DFT results

Compound & Symmetry & experiment & Method & Remark & Result \\
\hline
SnSi2Ge3 & P3m1 & - & PET-OMAD-S (machine-learned potential) & - & G$_H$ 32.15 GPa; E$_{Hill}$ 82.62 GPa; elastic constant C$_{11}$ 112.0 GPa; elastic constant C$_{12}$ 41.06 GPa; elastic constant C$_{13}$ 36.11 GPa; elastic constant C$_{33}$ 126.2 GPa \\
Sn$_2$GeSi$_9$ & P31m & - & MACE-MPA-0 (machine-learned potential) & - & G$_H$ 38.33 GPa; E$_{Hill}$ 98.50 GPa; highest zone-center phonon frequency of the computed cell 405.8 cm⁻¹; SnSi$_3$–GeSi$_3$ mixing energy (P3m1 endmembers as reference) -7.318 meV/atom; ν$_{VRH}$ 0.285; Vickers hardness (empirical model) 5.788 GPa \\
Si3C2Ge & C2 & - & PET-MAD-S 1.6+D3(BJ) (machine-learned potential) & - & G$_H$ 115.0 GPa; E$_{Hill}$ 276.2 GPa \\
Nb$_3$Mo$_3$N$_4$ & P4mm & - & SevenNet-0 (machine-learned potential) & - & G$_H$ 50.98 GPa; E$_{Hill}$ 142.9 GPa; elastic constant C$_{11}$ 376.8 GPa; elastic constant C$_{12}$ 255.5 GPa; elastic constant C$_{13}$ 147.0 GPa; elastic constant C$_{33}$ 348.4 GPa \\
CoAgCu$_3$ & Imm2 & - & EAM (force field) & doubtful: it relaxed to a cell whose proportions differ from the given one's by over 8% & G$_H$ 33.12 GPa; E$_{Hill}$ 91.33 GPa; ν$_{VRH}$ 0.379; longitudinal wave velocity of the polycrystalline aggregate 4.328 km/s; shear sound speed (polycrystalline) 1.911 km/s; Θ$_D$ (elastic) 272.5 K \\
LaRu$_3$GeSi & P$\bar{6}$c2 & - & MACE-MPA-0 (machine-learned potential) & doubtful & G$_H$ 53.40 GPa; E$_{Hill}$ 142.9 GPa; elastic constant C$_{11}$ 211.4 GPa; elastic constant C$_{12}$ 92.42 GPa; elastic constant C$_{13}$ 127.6 GPa; elastic constant C$_{33}$ 217.2 GPa \\
Rb$_4$PdPtCl$_8$ & I4/mmm & - & PET-MAD-S 1.6 (machine-learned potential) & - & G$_H$ 6.30 GPa; E$_{Hill}$ 16.22 GPa; highest zone-center phonon frequency of the computed cell 305.2 cm⁻¹; Rb$_2$PtCl$_4$–Rb$_2$PdCl$_4$ mixing energy (P4/mmm endmembers as reference) -1.031 meV/atom; ν$_{VRH}$ 0.288 \\
L12 PtAu$_3$ & - & - & PET-MAD-S 1.6 (machine-learned potential) & - & G$_H$ 32.47 GPa; E$_{Hill}$ 90.29 GPa; mixing energy relative to Au and Pt in the Fm$\bar{3}$m structure 24.44 meV/atom; ν$_{VRH}$ 0.391; longitudinal wave velocity of the polycrystalline aggregate 3.082 km/s; shear sound speed (polycrystalline) 1.306 km/s \\
ZrGeO$_4$ (zirconium orthogermanate) & Cmmm & - & MACE-MPA-0 (machine-learned potential) & - & G$_H$ 96.34 GPa; E$_{Hill}$ 248.4 GPa; ν$_{VRH}$ 0.289; longitudinal wave velocity of the polycrystalline aggregate 7.707 km/s; shear sound speed (polycrystalline) 4.198 km/s; Θ$_D$ (elastic) 617.0 K \\
TiVSi4 & P21/m & - & PET-OMat-S (machine-learned potential) & - & G$_H$ 85.34 GPa; E$_{Hill}$ 213.0 GPa; ν$_{VRH}$ 0.248 \\
In$_2$Ga$_2$AlAs$_5$ & R3m & - & PET-MAD-S 1.6 (machine-learned potential) & - & G$_H$ 32.96 GPa; E$_{Hill}$ 83.74 GPa; elastic constant C$_{11}$ 109.0 GPa; elastic constant C$_{12}$ 38.95 GPa; elastic constant C$_{13}$ 31.29 GPa; elastic constant C$_{33}$ 125.8 GPa \\
ZrTiSi$_2$ & P2$_1$/m & - & PET-MAD-S 1.6 (machine-learned potential) & - & G$_H$ 93.53 GPa; E$_{Hill}$ 227.5 GPa \\
Zn$_3$CdSe$_4$O$_{12}$ & P$\bar{1}$ & - & SevenNet-0 (machine-learned potential) & - & G$_H$ 24.83 GPa; E$_{Hill}$ 66.62 GPa; highest zone-center phonon frequency of the computed cell 725.4 cm⁻¹; CdSeO$_3$–ZnSeO$_3$ mixing energy (Pnma endmembers as reference) 3.131 meV/atom; ν$_{VRH}$ 0.342; longitudinal wave velocity of the polycrystalline aggregate 4.386 km/s \\
Zr$_4$PtPd$_3$Si$_2$Ge$_2$ & Pm & - & PET-OMat-S (machine-learned potential) & - & G$_H$ 77.33 GPa; E$_{Hill}$ 199.0 GPa; highest zone-center phonon frequency of the computed cell 342.0 cm⁻¹; Zr$_4$PtPd$_3$Si$_4$–Zr$_4$PtPd$_3$Ge$_4$ mixing energy (Pm endmembers as reference) -4.904 meV/atom \\
Na$_6$AuCuO$_4$ & Cmmm & - & MACE-MPA-0 (machine-learned potential) & - & G$_H$ 15.33 GPa; E$_{Hill}$ 40.50 GPa \\
GeBi$_2$Se$_2$Te$_2$ & R3m & - & LDA & - & G$_H$ 28.41 GPa; E$_{Hill}$ 70.22 GPa; elastic constant C$_{11}$ 94.21 GPa; elastic constant C$_{12}$ 25.02 GPa; elastic constant C$_{13}$ 29.15 GPa \\
Al$_3$Ga$_3$As$_2$P$_4$ & Cm & - & GFN1-xTB (tight binding) & - & G$_H$ 34.77 GPa; E$_{Hill}$ 88.03 GPa; highest zone-center phonon frequency of the computed cell 395.0 cm⁻¹; AlGaAs$_2$–AlGaP$_2$ mixing energy (Cm endmembers as reference) -19.94 meV/atom \\
In$_2$GaAlAs$_3$P & Cm & - & PBEsol & - & G$_H$ 34.62 GPa; E$_{Hill}$ 88.31 GPa; In$_2$GaAlAs$_4$–In$_2$GaAlP$_4$ mixing energy (Cm endmembers as reference) 5.078 meV/atom; ν$_{VRH}$ 0.275; Vickers hardness (empirical model) 5.227 GPa; longitudinal wave velocity of the polycrystalline aggregate 4.771 km/s \\
antiperovskite Ca$_3$PbO & Pm$\bar{3}$m & - & LDA & doubtful & G$_H$ 52.30 GPa; E$_{Hill}$ 123.9 GPa; elastic constant C$_{11}$ 125.6 GPa; elastic constant C$_{12}$ 35.52 GPa; elastic constant C$_{44}$ 57.78 GPa; ν$_{VRH}$ 0.185 \\
KTlTiF$_6$ & P3m1 & - & PET-MAD-S 1.6 (machine-learned potential) & - & G$_H$ 14.81 GPa; E$_{Hill}$ 38.99 GPa; highest zone-center phonon frequency of the computed cell 584.0 cm⁻¹; K$_2$TiF$_6$–Tl$_2$TiF$_6$ mixing energy (P$\bar{3}$m1 endmembers as reference) 4.374 meV/atom; ν$_{VRH}$ 0.316; longitudinal wave velocity of the polycrystalline aggregate 3.352 km/s \\
V$_3$MoCo$_4$Si$_4$ & P$\bar{4}$3m & - & PET-OMat-S (machine-learned potential) & - & G$_H$ 98.96 GPa; E$_{Hill}$ 253.9 GPa; highest zone-center phonon frequency of the computed cell 392.6 cm⁻¹; VCoSi–MoCoSi mixing energy (F$\bar{4}$3m endmembers as reference) -28.21 meV/atom \\
Mg$_3$CdO$_4$ & Pm$\bar{3}$m & - & r2SCAN & - & G$_H$ 97.30 GPa; E$_{Hill}$ 243.3 GPa; CdO–MgO mixing energy (Fm$\bar{3}$m endmembers as reference) 152.0 meV/atom; ν$_{VRH}$ 0.251; longitudinal wave velocity of the polycrystalline aggregate 7.736 km/s; shear sound speed (polycrystalline) 4.464 km/s \\
TiGe$_2$O$_6$ & C2 & - & rigid-ion Morse (force field) & - & G$_H$ 19.31 GPa; E$_{Hill}$ 26.53 GPa; highest zone-center phonon frequency of the computed cell 1035 cm⁻¹; GeO$_2$–TiO$_2$ mixing energy (P3121 endmembers as reference) 1.123 meV/atom; ν$_{VRH}$ -0.313; longitudinal wave velocity of the polycrystalline aggregate 3.209 km/s \\
AlGaO$_3$ & R3c & - & r2SCAN & - & G$_H$ 132.5 GPa; E$_{Hill}$ 336.6 GPa; elastic constant C$_{11}$ 456.6 GPa; elastic constant C$_{12}$ 177.1 GPa; elastic constant C$_{13}$ 127.1 GPa; elastic constant C$_{33}$ 427.3 GPa \\
Sn$_2$GeSiO$_8$ & P2/m & - & rigid-ion Morse (force field) & - & G$_H$ 129.2 GPa; E$_{Hill}$ 331.1 GPa; highest zone-center phonon frequency of the computed cell 927.8 cm⁻¹ \\
BaSr$_2$Ti$_3$O$_9$ & P$\bar{3}$m1 & - & PBE & - & G$_H$ 107.1 GPa; E$_{Hill}$ 264.9 GPa; highest zone-center phonon frequency of the computed cell 762.9 cm⁻¹; ν$_{VRH}$ 0.237; longitudinal wave velocity of the polycrystalline aggregate 7.634 km/s; shear sound speed (polycrystalline) 4.483 km/s \\
spinel dimagnesium silicate & - & shear modulus = 120.4 GPa (single crystal, Brillouin spectroscopy), C11 = 327 GPa (single crystal, Brillouin scattering), C12 = 112 GPa (single crystal, Brillouin scattering), C44 = 126 GPa (γ, ringwoodite, spinel, 298 K); Mg2SiO4 (orthorhombic, Pnma): Young's modulus = 201 GPa (polycrystal, 293 K) & MACE-MPA-0 (machine-learned potential) & - & G$_H$ 109.1 GPa; E$_{Hill}$ 267.1 GPa; elastic constant C$_{11}$ 285.5 GPa; elastic constant C$_{12}$ 98.94 GPa; elastic constant C$_{44}$ 121.2 GPa \\
Ni$_3$PdGeSi$_3$ & Pm & - & PET-OMat-S (machine-learned potential) & - & G$_H$ 55.24 GPa; E$_{Hill}$ 147.4 GPa; highest zone-center phonon frequency of the computed cell 379.8 cm⁻¹; Ni$_4$GeSi$_3$–Pd$_4$GeSi$_3$ mixing energy (Pm endmembers as reference) 22.26 meV/atom \\
ZnCdIn$_4$O$_8$ & F$\bar{4}$3m & - & MACE-MPA-0+D3(BJ) (machine-learned potential) & - & G$_H$ 48.56 GPa; E$_{Hill}$ 130.3 GPa; highest zone-center phonon frequency of the computed cell 612.9 cm⁻¹; ν$_{VRH}$ 0.342; longitudinal wave velocity of the polycrystalline aggregate 5.498 km/s; shear sound speed (polycrystalline) 2.697 km/s \\
LiCuHgI4 & P222 & - & PET-OMat-S (machine-learned potential) & - & G$_H$ 6.56 GPa; E$_{Hill}$ 17.03 GPa; highest zone-center phonon frequency of the computed cell 282.1 cm⁻¹; Cu$_2$HgI$_4$–Li$_2$HgI$_4$ mixing energy (P$\bar{4}$2m endmembers as reference) 0.967 meV/atom; ν$_{VRH}$ 0.298; longitudinal wave velocity of the polycrystalline aggregate 2.117 km/s \\
Ge$_2$TeSe & Pm & - & PBEsol & - & G$_H$ 30.18 GPa; E$_{Hill}$ 73.92 GPa; GeTe–GeSe mixing energy (R3m endmembers as reference) 21.86 meV/atom; ν$_{VRH}$ 0.225; longitudinal wave velocity of the polycrystalline aggregate 3.763 km/s; shear sound speed (polycrystalline) 2.242 km/s \\
NaAg2CuI4 & P-42m & - & PET-MAD-S 1.6 (machine-learned potential) & - & G$_H$ 4.41 GPa; E$_{Hill}$ 12.50 GPa; highest zone-center phonon frequency of the computed cell 171.5 cm⁻¹ \\